DFT results

Calculations on Fe4Be23B4 (space group R-3m) with DFT-r2SCAN yield a volume of 7.5 Å³ per atom.
With DFT-r2SCAN, we obtain for CoAl2Si2 (space group C2/m) an energy of formation of -0.21 eV per atom.
With DFT-r2SCAN, we obtain for Ca2As2O7 (space group Imma) a density of 4.75 g/cm³, an energy above competing phases of 115 meV/atom and a cohesive energy of 4.87 eV/atom.
With spin-polarised G0W0 from r2SCAN (with r2SCAN+U's spin-orbit coupling added), we obtain for In2VTe4 (space group P-3m1) (start: r²SCAN) a band gap by G0W0 from r2SCAN with spin-orbit coupling of 0.52 eV, a splitting of the conduction edge between the spins by G0W0 from r2SCAN with spin-orbit coupling of 0.00 eV and a margin from the conduction edge up to the lowest empty d level by G0W0 from r2SCAN with spin-orbit coupling of 2.00 eV.
Calculations on CuSc3O6 (space group Ibca) with DFT-r2SCAN yield an energy of formation of -2.98 eV per atom.
Calculations on LaMnAlO4 (space group Pnma) with r2SCAN+U yield a density of 4.81 g/cm³ and an energy above competing phases of 82 meV/atom.
With DFT-r2SCAN, we obtain for a (102)-oriented Sn3Ge surface (space group Pmma) a work function of 4.55 eV.
With DFT-r2SCAN, we obtain for a (210)-oriented Ca21Bi8Br18 surface (space group Fm-3m) (remark: perhaps lowered by a distortion) a surface energy of 0.42 J/m².
With r2SCAN+U+rVV10, we obtain for MgCrC2O6 (space group C2/m) a volume of 11.2 Å³ per atom.
With DFT-HSE06, we obtain for B2O3 (space group Imm2) a computed band gap of 8.53 eV. As measured, B2O3 (amorphous) has an optical gap of 7.2 eV (UV absorption edge).
Calculations on Ge3C3Sb2 (space group P3m1) with r2SCAN+rVV10 yield an energy of formation of 0.06 eV per atom.
Calculations on CoSn2O6 (space group P21212) with r2SCAN+U+rVV10 yield an energy of formation of -1.59 eV per atom.
Calculations on K3AlSb2 (space group Ibam) with r2SCAN+rVV10 yield a net moment of 0.00 μB per atom.
Calculations on a (0001)-oriented Ga2V4S7 surface (space group R3m) with DFT-r2SCAN yield a surface energy of 0.03 J/m².
Calculations on LaGaO3 (space group P4/mbm) with DFT-r2SCAN yield a density of 7.25 g/cm³ and a cohesive energy of 6.00 eV/atom. Measurements on LaGaO3 (perovskite, Pnma) find a density of 7.208 g/cm³ (from unit-cell volume).
Calculations on Y2FeS5 (space group P-1) with HSE06+D3 yield an energy of formation of -1.67 eV per atom.
Calculations on Fe3TaSe5 (space group C2/m) with r2SCAN+rVV10 yield a largest atomic moment of 3.29 μB, a magnetisation of 0.00 T, a size of the spin polarisation at Fermi level of 31 % and a lead of parallel spins over the best other order of -142 meV per magnetic atom.
With DFT-r2SCAN, we obtain for Tl3LuCd4Zn6Mn2Sc2S18 (space group P-3m1) a gain of a spin spiral over the lowest collinear order of 12.6 meV per magnetic atom, a twist of the spin spiral of 616 ° per nm, a period of the spin spiral of 6 Å and an angle from collinear of the spiral's nearest spins that turn of 60 °.
With DFT-r2SCAN, we obtain for Sr3RhO5 (space group C2/c) an energy of formation of -2.38 eV per atom.
Calculations on FePdSi (space group Pnma) (double counting: fixed, bands: pbesol, kelvin: 600) with PBEsol+DMFT at 600 K with a fixed double counting yield a magnetic ions' share of the states at the poorer edge of the gap by DMFT, taken as 0 if there is no gap or a wide band sets it of 0.00 %.
Calculations on DyVO4 (space group Pbcn) with DFT-HSE06 (remark: 4f levels left out) yield a computed least direct gap of 4.44 eV. As measured, DyVO4 (I41/amd) has a band gap of 3.65 eV (powder, diffuse reflectance).
With r2SCAN+rVV10, we obtain for a (0001)-oriented GaSnTe surface (space group R-3m) a work function of 4.37 eV.
With DFT-HSE06, we obtain for MoOCl3 (space group P-421m) an energy of formation of -1.26 eV per atom. Experiment gives MoOCl3 (phase not stated) a formation enthalpy of -623.08 kJ/mol.
Calculations on CaCoCH (space group P42/mmc) with DFT-r2SCAN yield a density of 4.00 g/cm³, an energy above competing phases of 330 meV/atom, a cohesive energy of 4.20 eV/atom and a states at Fermi level of 0.37 per eV per atom.